Simulation summary

FeO [Fm-3m, #225] was studied in GGA-PBEsol, where its ρ equals 6.222 g/cc, its average nearest-neighbor distance ⟨d_NN⟩ equals 2.124 Å, its unit-cell parameter a equals 4.249 Å and its ⟨d⟩ from the Fe site to its 6 NNs equals 2.124 Å. Experimentally, FeO (Fm-3m) has a density of 5700 kg/m³ (cubic, 298 K) and a = 4.31 Å (wüstite, rock-salt, non-stoichiometric, iron-deficient). spinel ZnIn2O4 (+1% biaxial strain in the (001) plane) was studied in GGA-PBE, where its ρ equals 6.367 g/cc, its average nearest-neighbor distance ⟨d_NN⟩ equals 2.105 Å, its minimum first-shell distance around O equals 2.066 Å, its longest O bond length in the first coordination shell equals 2.221 Å and its out-of-plane strain normal to (001) equals -1.079 %. Within GGA-PBE, Pb2SnTiO6 [P4/mmm] is found to have a ρ of 8.506 g/cc, an average nearest-neighbor distance ⟨d_NN⟩ of 2.164 Å, a unit-cell parameter a of 5.707 Å, a c-axis length of 4.058 Å and a ⟨d⟩ from the Sn site to its 6 NNs of 2.053 Å. Within GGA-PBE, ScInO3 [C2/m, #12] is found to have a ρ of 5.284 g/cc, an average nearest-neighbor distance ⟨d_NN⟩ of 2.070 Å, a unit-cell parameter a of 12.11 Å, a lattice parameter b of 3.253 Å, a c-axis length of 6.901 Å and a β angle of the conventional unit cell of 106.0 °. Pb2SnS3 [P-3m1, #164] was studied in GGA-PBEsol, where its ρ equals 6.959 g/cc, its average nearest-neighbor distance ⟨d_NN⟩ equals 2.913 Å, its unit-cell parameter a equals 4.136 Å, its c-axis length equals 10.14 Å and its ⟨d⟩ from the Pb site to its 6 NNs equals 2.947 Å. Within GGA-PBE, MgZnAl4O8 [F-43m] is found to have a ρ of 3.963 g/cc, an average nearest-neighbor distance ⟨d_NN⟩ of 1.939 Å, a unit-cell parameter a of 8.172 Å and a ⟨d⟩ from the Al site to its 6 NNs of 1.935 Å. Na8SeS3 [Pm-3m] was studied in GGA-PBE, where its ρ equals 2.036 g/cc, its average nearest-neighbor distance ⟨d_NN⟩ equals 2.867 Å, its unit-cell parameter a equals 6.640 Å and its ⟨d⟩ from the Na site to its 10 NNs equals 3.142 Å. Sn3Pb2Si [P3m1] was studied in GGA-PBEsol, where its ρ equals 6.471 g/cc, its average nearest-neighbor distance ⟨d_NN⟩ equals 2.743 Å, its unit-cell parameter a equals 4.570 Å, its c-axis length equals 11.33 Å and its ⟨d⟩ from the Pb site to its 4 NNs equals 2.856 Å. Hf4Ni7Ge6 [Im-3m, #229] (+0.8% uniaxial strain along [001]) was studied in r²SCAN, where its ρ equals 10.73 g/cc, its average nearest-neighbor distance ⟨d_NN⟩ equals 2.514 Å, its minimum first-shell distance around Ge equals 2.432 Å, its longest Ge bond length in the first coordination shell equals 2.493 Å and its mean strain normal to the load axis equals -0.271 %. NaAlO2 [Fd-3m, #227] was studied in GGA-PBE, where its ρ equals 2.108 g/cc, its average nearest-neighbor distance ⟨d_NN⟩ equals 2.134 Å, its unit-cell parameter a equals 8.023 Å and its ⟨d⟩ from the Na site to its 20 NNs equals 3.385 Å. Measurements on NaAlO2 (β, Pna21) find a density of 2.693 g/cm³. Within PBE+D3(BJ), Al4Se3S [P3m1] is found to have a ρ of 3.295 g/cc, an average nearest-neighbor distance ⟨d_NN⟩ of 2.420 Å, a unit-cell parameter a of 3.687 Å and a ⟨d⟩ from the Al site to its 4 NNs of 2.456 Å. alpha-Fe (+1.5% biaxial strain in the (001) plane) was studied in GGA-PBE, where its ρ equals 8.070 g/cc, its average nearest-neighbor distance ⟨d_NN⟩ equals 2.463 Å, its minimum first-shell distance around Fe equals 2.463 Å, its longest Fe bond length in the first coordination shell equals 2.463 Å and its out-of-plane strain normal to (001) equals -1.436 %. In the lab, unstrained Fe (α (bcc), Im-3m) shows a density of 7.85 g/cm³. Within GGA-PBE, PbSi5C5Sn [P3, #143] is found to have a ρ of 5.359 g/cc, an average nearest-neighbor distance ⟨d_NN⟩ of 2.002 Å, a unit-cell parameter a of 5.814 Å, a c-axis length of 5.572 Å and a ⟨d⟩ from the Pb site to its 4 NNs of 2.493 Å. Within GGA-PBEsol, PtCd2 [Fm-3m, #225] (remark: doubtful) is found to have a ρ of 10.94 g/cc. CdCo6Ge6 [P6/mmm] was studied in GGA-PBE, where its ρ equals 8.569 g/cc, its average nearest-neighbor distance ⟨d_NN⟩ equals 2.455 Å, its unit-cell parameter a equals 5.102 Å, its c-axis length equals 7.753 Å and its ⟨d⟩ from the Cd site to its 20 NNs equals 3.073 Å. Within GGA-PBEsol, MnTe [R-3m, #166] is found to have a ρ of 6.679 g/cc, an average nearest-neighbor distance ⟨d_NN⟩ of 2.831 Å, a unit-cell parameter a of 3.986 Å, a c-axis length of 9.892 Å and a ⟨d⟩ from the Te site to its 6 NNs of 2.831 Å. In the lab, MnTe (hexagonal, P63/mmc) shows a density of 6 g/cm³ (298 K). C15 ZrV2 (-0.5% biaxial strain in the (110) plane) was studied in GGA-PBEsol, where its ρ equals 6.732 g/cc, its average nearest-neighbor distance ⟨d_NN⟩ equals 2.701 Å, its minimum first-shell distance around V equals 2.552 Å, its longest V bond length in the first coordination shell equals 2.586 Å and its out-of-plane strain normal to (110) equals 0.833 %. In the lab, unstrained ZrV2 (Fd-3m) shows a density of 6.4 g/cm³. Within PBE+D3(BJ), ZrSnTe [P4/nmm] is found to have a ρ of 7.871 g/cc, an average nearest-neighbor distance ⟨d_NN⟩ of 2.980 Å, a unit-cell parameter a of 4.050 Å, a c-axis length of 8.684 Å and a ⟨d⟩ from the Sn site to its 8 NNs of 2.964 Å. In the lab, it shows a density of 7.826 g/cm³ (tetragonal, calculated from X-ray cell) and a = 4.055, c = 8.711 Å. Ba2NbSnSe6 [P4/mmm, #123] was studied in GGA-PBEsol, where its ρ equals 5.681 g/cc, its average nearest-neighbor distance ⟨d_NN⟩ equals 2.768 Å, its unit-cell parameter a equals 5.175 Å, its c-axis length equals 10.48 Å and its ⟨d⟩ from the Nb site to its 6 NNs equals 2.561 Å. Cu5As [R32] was studied in GGA-PBEsol, where its ρ equals 8.868 g/cc, its average nearest-neighbor distance ⟨d_NN⟩ equals 2.561 Å, its unit-cell parameter a equals 4.518 Å, its c-axis length equals 12.48 Å and its ⟨d⟩ from the Cu site to its 12 NNs equals 2.588 Å. Within r2SCAN+rVV10, PdN6H12O4 [C2/m, #12] (remark: doubtful: the cells may be in different spin or electronic states, so their differences needn't come from the stated change) is found to have a ρ of 2.250 g/cc, an average nearest-neighbor distance ⟨d_NN⟩ of 1.119 Å, a unit-cell parameter a of 10.30 Å, a lattice parameter b of 6.983 Å, a c-axis length of 5.941 Å and a β angle of the conventional unit cell of 112.9 °. Within GGA-PBE, KFe2As2 [I4/mmm, #139] is found to have a ρ of 5.005 g/cc, an average nearest-neighbor distance ⟨d_NN⟩ of 2.562 Å, a unit-cell parameter a of 3.734 Å, a c-axis length of 14.31 Å and a ⟨d⟩ from the K site to its 22 NNs of 3.839 Å. Experiment gives it a = 3.825, c = 13.785 Å (1.7 K, neutron powder diffraction). Within GGA-PBE, CaCd2ZnO4 [Cm] is found to have a ρ of 5.131 g/cc, an average nearest-neighbor distance ⟨d_NN⟩ of 2.100 Å, a unit-cell parameter a of 11.29 Å, a lattice parameter b of 7.269 Å, a c-axis length of 8.380 Å and a β angle of the conventional unit cell of 132.1 °. alpha-CsCl was studied in GGA-PBE, where its ρ equals 3.781 g/cc, its average nearest-neighbor distance ⟨d_NN⟩ equals 3.635 Å, its unit-cell parameter a equals 4.197 Å and its ⟨d⟩ from the Cl site to its 8 NNs equals 3.635 Å. Experiment gives CsCl (Pm-3m) a density of 3.99 g/cm³ (cubic) and a = 4.12 Å.